{"compound": "BVO", "space_group": "#65", "method": "MACE-MPA-0 (machine-learned potential)", "remark": "doubtful: it relaxed to a cell whose proportions differ from the given one's by over 8%; without LO-TO splitting", "highest zone-center phonon [cm-1]": 534, "measured": "BiVO4 (monoclinic fergusonite-type (scheelite-derived), C2/c): highest zone-centre phonon = 830 cm⁻¹ (single crystal, 300 K, Raman spectroscopy)"}
{"compound": "BaLa2Zr", "space_group": "#187", "method": "PET-OMat-S (machine-learned potential)", "remark": "without LO-TO splitting", "highest zone-center phonon [cm-1]": 133}
{"compound": "Al4HfZrC5", "space_group": "#160", "method": "MACE-MPA-0 (machine-learned potential)", "remark": "without LO-TO splitting", "highest zone-center phonon [cm-1]": 698}
{"compound": "Li2F", "space_group": "P-3m1", "system": "on the lattice of Ag2F", "method": "PBE+SOC", "remark": "without LO-TO splitting", "highest zone-center phonon [cm-1]": 417}
{"compound": "Na2SnPbI6", "space_group": "#123", "method": "PBEsol", "remark": "without LO-TO splitting", "highest zone-center phonon [cm-1]": 125}
{"compound": "AlGa2P3", "space_group": "#9", "method": "LDA", "remark": "without LO-TO splitting", "highest zone-center phonon [cm-1]": 444}
{"compound": "Ga2Al3N2As3", "space_group": "#8", "method": "MACE-MPA-0+D3(BJ) (machine-learned potential)", "remark": "doubtful: it relaxed to a cell whose proportions differ from the given one's by over 8%; without LO-TO splitting", "highest zone-center phonon [cm-1]": 552}
{"compound": "nickel(II) fluoride", "space_group": "#136", "system": "on the lattice of VF2", "method": "RPBE", "remark": "without LO-TO splitting", "highest zone-center phonon [cm-1]": 401}
{"compound": "α-germanium monoselenide", "system": "-1% biaxial strain in the (100) plane", "method": "rVV10", "remark": "without LO-TO splitting", "highest zone-center phonon [cm-1]": 207, "measured": "unstrained GeSe (gamma, hexagonal layered, P63mc): highest zone-centre phonon = 269 cm⁻¹ (Raman spectroscopy)"}
{"compound": "In3GaAs2Bi2", "space_group": "#115", "method": "MACE-MPA-0+D3(BJ) (machine-learned potential)", "remark": "without LO-TO splitting", "highest zone-center phonon [cm-1]": 209}
{"compound": "KCdSb", "space_group": "#129", "system": "-0.75% uniaxial strain along [110]", "method": "r2SCAN", "remark": "without LO-TO splitting", "highest zone-center phonon [cm-1]": 145}
{"compound": "Co3Fe2Ni", "space_group": "#25", "method": "MEAM (force field)", "remark": "without LO-TO splitting", "highest zone-center phonon [cm-1]": 292}